DFT results

Calculations on YGaO3 (space group R32) with r2SCAN yield a bulk modulus B0 of 180 GPa.
With PBE, we obtain for TiCrO4 (space group Pmn21) a mean density of states in a window of roughly ±0.4 eV centred on EF of 0.188 states/eV per atom, a spin polarization around the Fermi energy of 100 % and a maximum site-projected spin moment of 2.235 Bohr magnetons.
With MACE-MPA-0 (machine-learned potential), we obtain for Ag3Cd (space group P63/mmc) a volume per atom of 19 A^3/atom.
Calculations on an isolated sheet of HfSnS2Se2 (biaxial in-plane strain ε = -1.5%) with LDA yield a mean density of states in a window of roughly ±0.2 eV centred on EF of 0.194 states/eV per atom, an E(ε) − E(0) of 4.933 meV/atom and an average in-plane stress (tensile positive) of -1.375 N/m.
Calculations on ordered Mg0.5Zn0.5O (space group P4/mmm) (-4.5% uniaxial deformation along [100], cell otherwise fixed) with rigid-ion Morse (force field) yield an E(ε) − E(0) of 21.30 meV/atom and a stress along the uniaxial loading direction (positive for tension) of -17.26 GPa.
Calculations on TaSiC2 (space group P3m1) (P3m1 site ordering, fraction of unlike pairs = 25%) with PBEsol yield a density of 7.970 g/cm^3, a mean nearest-neighbour distance of 1.961 angstrom, a lattice constant a of 3.199 angstrom and a cell length c of 21.92 angstrom.
As measured, CsPbCl3 (Pm-3m) has a volume of 35.22 Å³/atom (diffraction). Calculations on alpha-caesium lead chloride with PBEsol yield a volume per atom of 35 A^3/atom.
With PW91, we obtain for cubic perovskite calcium metastannate (space group Pm-3m) a theoretical direct band gap of 2.370 eV.